Calculated properties

Q: What does DFT (PBEsol) give for C1 N3 Ti4 in Pm-3m?
A: The mean atomic volume is 9.4 Å³/atom.

In the lab, unstrained O3 W1 (P21/c) shows a volume of 13.24 Å³/atom (diffraction).
Task: estimate the DFT (PBE) result for O3 W1 in Pm-3m (-1.2% uniaxial strain along [111]).
Answer: mean atomic volume 14.0 Å³/atom

Experimentally, unstrained LaAlO3 (Pm-3m) has a volume of 11.08 Å³/atom (diffraction).
Task: estimate the PBEsol+D4 result for cubic LaAlO3 in Pm-3m (-2% uniaxial strain along [001]).
Answer: mean atomic volume 10.5 Å³/atom

Q: What does DFT-LDA give for ordered Sc0.8In0.2N in R-3m (+0.5% uniaxial strain along [11-20])?
A: The mean atomic volume is 11.2 Å³/atom.

Task: estimate the PET-OMat-S (machine-learned potential) result for InGa2AlP4 in P-4m2 (+3% uniaxial strain along [001]).
Answer: mean atomic volume 22.4 Å³/atom

Q: What does SevenNet-0 (machine-learned potential) give for O3 Sn1 Zn2 in P3m1?
A: The mean atomic volume is 14.6 Å³/atom.

Task: estimate the DFT (PBEsol) result for ordered Ta0.4Nb0.6As in C2/m.
Answer: mean atomic volume 18.3 Å³/atom

Q: What does DFT-LDA give for MnZnTe2 in P-4m2 (remark: not the ground state)?
A: The mean atomic volume is 27.9 Å³/atom.

Task: estimate the MACE-MPA-0 (machine-learned potential) result for Hf1 O6 Si1 Sn1 in P2 (-2% biaxial strain in the (001) plane).
Answer: mean atomic volume 19.8 Å³/atom

Q: What does EAM (force field) give for Ag1 Al1 Cu2 in P2/m?
A: The mean atomic volume is 14.7 Å³/atom.

Task: estimate the DFT (PBE) result for SnPbSi2Ge4 in I-4 (-1% biaxial strain in the (001) plane).
Answer: mean atomic volume 25.9 Å³/atom

Measurements on O2 Sr1 Zn1 (Pnma) find a volume of 13.90 Å³/atom (diffraction).
Task: estimate the DFT (PBE) result for O2 Sr1 Zn1 in P4/mmm.
Answer: mean atomic volume 14.3 Å³/atom

Task: estimate the RPBE result for γ′-Fe3NiN.
Answer: mean atomic volume 11.1 Å³/atom

Measurements on unstrained Ge (Fd-3m) find a volume of 22.64 Å³/atom (298 K, diffraction).
Task: estimate the MACE-MPA-0 (machine-learned potential) result for R8 Ge in R-3 (+2.4% biaxial strain in the (0001) plane).
Answer: mean atomic volume 22.1 Å³/atom

Q: What does DFT (PBEsol) give for ordered Hf0.8Zr0.2N in R-3m (+2% biaxial strain in the (010) plane)?
A: The mean atomic volume is 11.7 Å³/atom.

Q: What does SevenNet-l3i5 (machine-learned potential) give for Sr2HfSnN4 in C2/m?
A: The mean atomic volume is 14.6 Å³/atom.